At the r2SCAN level, the strontium copper arsenide SrCuAs (space group P213) shows a net moment of 0.00 μB/atom.
At the r2SCAN level, the (011) facet of lithium aluminum carbide LiAlC (space group Pnma) shows an ionization energy of 3.09 eV.
At the r²SCAN+D4 level, the (10-1) surface of Sc2TaS6 (space group C2/m) shows a surface energy of 0.19 J/m2.
At the RPBE level, the sodium palladium phosphide Na2Pd3P (space group P4332) (remark: +0.43 eV on another face) shows an adsorption energy of H less that of OH by RPBE of -0.01 eV.
According to PBEsol, with faces that a learned potential relaxed and DFT didn't, R8 tin has a formation energy of a 5 nm particle, from slabs that a learned potential relaxed and DFT didn't of 0.225 eV per atom.
According to HSE06, GdMg11FeSi11O36 (space group Pm) has a calculated band gap of 3.03 eV.
At the r²SCAN0 level, Mg8WO4(SO4)7 (space group Cmm2) shows a volume of 11.2 Å³/atom.
According to HSE06, the strontium aluminum telluride SrAl2Te4 (space group I422) has a calculated band gap of 2.15 eV.
According to r2SCAN, PbHfO3 (space group R-3) has a calculated least direct gap of 4.20 eV. As measured, PbHfO3 (perovskite, Pbam) has a band gap of 3.4 eV (optical measurement).
According to r2SCAN, a neutral O vacancy in Al2Cr3O12 (space group P21/c) has a change of the net moment by a vacancy of 0.00 μB.
According to an estimate of Ce³⁺'s light (PBEsol ΔSCF and a learned potential's force constants), BaY2SiO3N2 (space group I4cm) has an estimated Stokes shift of Ce³⁺ of 0.27 eV and an estimated width of each of Ce³⁺'s two emission bands at 300 K of 220 meV.
At the the study of a defect in DD-RSH-CAM (with r²SCAN+rVV10's lattice and size correction) level, an As-site vacancy in magnesium arsenide (space group I-42d) shows a distance of the As vacancy's deepest level from a band edge, by DD-RSH-CAM of 0.66 eV.
According to r2SCAN, the (10-11) surface of Mo3AlB8 (space group P6/mmm) has a work function of 4.62 eV.
At the HSE06 level, Hg26O25(O3) (space group C2) shows an energy of formation of -0.24 eV/atom.
At the r2SCAN level, GdCuGe24Si32P5H (space group P1) shows a shear modulus of 57 GPa and a Young's modulus of 138 GPa.
At the r2SCAN level, the (001) facet of Mn-Ir-Au-Al compound Mn8Ir9Au5Al4 (space group Amm2) (remark: on the first side of (001), next to Au) shows a barrier to splitting adsorbed H2O in r2SCAN of 1.57 eV, a barrier to splitting gaseous H2O in r2SCAN of 1.33 eV, an energy of H2O's fragments side by side in r2SCAN of 0.90 eV and a transition-state energy for splitting H2O in r2SCAN of 1.33 eV.
According to r2SCAN, the (10-14) facet of lutetium hafnium carbide LuHfC2 (space group R-3m) (slab: large) has an adsorption energy of H by r2SCAN of -1.43 eV, an adsorption energy of Cl by r2SCAN of -1.15 eV and an adsorption energy of H less that of Cl by r2SCAN of -0.28 eV.
According to r2SCAN, SnGeO4 (space group Pbcn) has a volume of 10.6 Å³/atom.
At the r2SCAN level, Sr10La2Cu3O6N6 (space group Immm) (remark: the magnetic order is undecided) shows a net moment of 0.04 μB/atom.
According to r²SCAN+rVV10, the Os-Ir compound OsIr2 (space group P-3m1) has a net moment of 0.00 μB/atom.
At the r²SCAN+D4 level, GaSiSe (space group P63mc) shows a bulk modulus of 38 GPa.
At the RPBE level, the (001) facet of Hf2ZrSi2Se (space group Pmmn) (slab: large) (remark: relaxed again to a volume 9% larger than its try's) shows an adsorption energy of O by RPBE of 0.26 eV.
At the HSE06+D3 level, I-Cu2WS4 (space group I-42m) shows an energy of formation of -0.40 eV/atom.
At the DD-r²SCANH with spin-orbit coupling level, Sc2WO6 (space group P2/c) shows an excess of the least direct gap over the band gap by DD-r2SCANH of 0.03 eV.
According to HSE06, TlRu11O44(IO3) (space group P1) has a calculated band gap of 1.22 eV.
According to LDA, the Nb-Sn compound Nb5Sn4 (space group I4/m) has a shear modulus of 37 GPa and a Young's modulus of 99 GPa.
At the r²SCAN+rVV10 level, LaAlSi (space group I41md) shows a density of 4.71 g/cm³, an energy above competing phases of -57 meV/atom, a cohesive energy of 5.02 eV/atom and a states at Fermi level of 0.10 per eV per atom.
At the r2SCAN level, La2OTe2 (space group Pmmn) shows a shear modulus of 31 GPa and a Young's modulus of 78 GPa.
At the r2SCAN level, the (0001) facet of Ti2CBi2 (space group R-3m) shows a surface energy of 0.06 J/m2.
According to r²SCAN+U, the titanium tin oxide Ti2SnO6 (space group Imma) has an energy of formation of -2.81 eV/atom.
At the r2SCAN level, the zirconium palladium silicide Zr6Pd16Si7 (space group R3m) shows a volume of 15.7 Å³/atom.
According to r2SCAN, Co6Pt18BP3 (space group P4/mmm) has a size of the spin polarisation at Fermi level of 12 % and a lead of parallel spins over the best other order of 34 meV per magnetic atom.